DFT results

Formula & Space group & Case & Functional & Remark & Result & experimental value \\
\hline
ScHfCo4 & F-43m & - & revPBE & - & density of states within about 0.2 eV of the Fermi level 1.081 states/eV per atom & - \\
ordered Cd$_{0.25}$Zn$_{0.75}$S$_{0.875}$Se$_{0.125}$ & P3m1, #156 & - & PET-OMAD-S (machine-learned potential) & without LO-TO splitting & highest zone-center phonon 338 cm-1 & - \\
Re3B & Cmcm & -1.5% biaxial strain in the (001) plane & r2SCAN & - & volume 12.2 Å³/atom & unstrained Re3B (Cmcm): volume 12.21 Å³/atom (diffraction) \\
ordered Si$_{0.5}$Sn$_{0.5}$ & P6$_{3}$mc, #186 & - & LDA & - & volume 25.9 Å³/atom & - \\
Al$_{3}$Ga$_{4}$As$_{7}$ & R3m, #160 & - & PBE & - & volume 23.7 Å³/atom & - \\
zinc-blende boron nitride & - & - & PBE0@PBE & - & theoretical smallest direct gap 11.33 eV & BN (hexagonal (layered), P63/mmc): smallest direct gap 6.42 eV (film, 300 K, photocurrent excitation spectroscopy) \\
LaMnSi$_{3}$ & P6$_{3}$/mmc, #194 & - & PBE & - & largest spin moment on one atom 1.460 μB & - \\
Ga2PAs & P3m1 & +0.8% biaxial strain in the (0001) plane & MACE-MPA-0+D3(BJ) (machine-learned potential) & - & energy relative to the unstrained cell 1.465 meV/atom; mean in-plane stress, positive in tension 1.344 GPa & - \\
TiFeGe & Ima2, #46 & - & PBE & - & magnetic moment 0.04 μB/atom & - \\
Mg3CdO4 & Pm-3m & at 3 GPa & PBEsol & - & lowest optical phonon at the zone centre (negative if imaginary) 138.4 cm⁻¹; mean electronic relative permittivity 3.913; long-wavelength refractive index (mean over directions) 1.978; birefringence (extraordinary less ordinary index) 0.000 & - \\
AgCuSn$_{2}$ & Pmm2, #25 & - & LAK & doubtful: it includes the strain energy of another functional's geometry & formation energy 0.36 eV/atom & - \\
CoPdNi$_{6}$ & P4/mmm, #123 & - & PET-OMat-S (machine-learned potential) & - & bulk modulus 195 GPa & - \\
KTlCl$_{2}$ & P-3m1, #164 & - & LDA & - & elastic constant C13 22.53 GPa; elastic constant C33 45.32 GPa; elastic constant C44 17.36 GPa & - \\
LaLuO3 & P3m1 & at 16 GPa & PET-OMat-S (machine-learned potential) & - & volume 13.2 Å³/atom & - \\
hexagonal Ni$_{2}$In & P6$_{3}$/mmc, #194 & at 16 GPa & PBE & - & change in volume -9.036 % & - \\
Ge2Bi2Te5 & Cm & +3% biaxial strain in the (010) plane, other dimensions held & optB88-vdW & - & energy relative to the unstrained cell 10.37 meV/atom; mean in-plane stress, positive in tension 1.441 GPa & - \\
NbCo$_{2}$Pt & P4/mmm, #123 & - & SevenNet-0 (machine-learned potential) & - & volume 13.6 Å³/atom & - \\
K2CaC2O6 & R-3m & -1% biaxial strain in the (0001) plane & PET-OMAD-S (machine-learned potential) & - & energy relative to the unstrained cell 1.165 meV/atom; mean in-plane stress, positive in tension -1.398 GPa & - \\
MoReS$_{2}$Se$_{2}$ & R3m, #160 & - & revTPSS & - & density of states within about 0.2 eV of the Fermi level 0.475 states/eV per atom & - \\
In2SeS & P-6m2 & - & PET-MAD-S 1.6+D3(BJ) (machine-learned potential) & - & bulk modulus 31 GPa & - \\
ScFe$_{2}$BiO$_{6}$ & R3, #146 & - & SevenNet-0 (machine-learned potential) & - & shear modulus (Hill average) 55.47 GPa; Young's modulus (Hill average) 143.8 GPa; elastic constant C11 221.3 GPa; elastic constant C12 107.4 GPa; elastic constant C13 70.74 GPa; elastic constant C33 152.5 GPa & - \\
LiSrIn$_{3}$P$_{4}$ & P-43m, #215 & - & PBE & - & hole mass (harmonic mean over directions) 0.201 m_e & - \\
Ru$_{4}$Ir$_{3}$ & R-3m, #166 & - & PBEsol & - & density 17.05 g/cm³; mean distance to the nearest neighbour 2.666 Å; lattice constant a 2.681 Å; lattice constant c 46.03 Å; mean distance from the Ir site to its 12 nearest neighbours 2.687 Å & - \\
rock-salt sodium bromide & Fm-3m, #225 & - & PBEsol & - & electron effective mass 0.31 m_e & - \\
ordered InSbS$_{0.5}$Te$_{2.5}$ & - & sheet, on the lattice of Bi2Sb2STe5 & PBE & - & mean distance to the nearest neighbour 2.849 Å; height between the outermost atoms 7.316 Å; mean distance from the In site to its 6 nearest neighbours 3.120 Å & - \\
LuAlO$_{3}$ (LuAP) & C2/m, #12 & - & PBE & - & mean distance from the Al site to its 4 nearest neighbours 1.894 Å & - \\
SiGe7 & Pmm2 & - & PBE & - & lowest optical phonon at the zone centre (negative if imaginary) 71.96 cm⁻¹ & - \\
ordered CdS$_{0.5}$Se$_{0.25}$Te$_{0.25}$ & Pm, #6 & - & PET-OMAD-S (machine-learned potential) & without LO-TO splitting & highest zone-center phonon 267 cm-1 & - \\
MnFe$_{2}$Co & P2/m, #10 & -2% biaxial strain in the (001) plane & LDA & - & density of states within about 0.2 eV of the Fermi level 1.608 states/eV per atom; spin polarisation near the Fermi level 9.36 %; largest spin moment on one atom 2.095 μB & - \\
Al4TeSeS2 & P3m1 & P3m1 order with 0% unlike pairs & PBEsol+D3(BJ) & doubtful: it includes the strain energy of another functional's geometry & energy relative to the P3m1 order with 25% unlike pairs 0.166 meV/atom & - \\
PtSn$_{4}$ & Ccce, #68 & +0.5% biaxial strain in the (001) plane & r2SCAN & - & density of states within about 0.2 eV of the Fermi level 0.298 states/eV per atom; energy relative to the unstrained cell 0.506 meV/atom; mean in-plane stress, positive in tension 0.627 GPa & - \\
rock-salt SrSe & Fm-3m & at 4 GPa & CHGNet 0.3.0+D3(BJ) (machine-learned potential) & - & volume 27.8 Å³/atom & SrSe (Fm-3m) at ambient pressure: volume 30.23 Å³/atom (diffraction) \\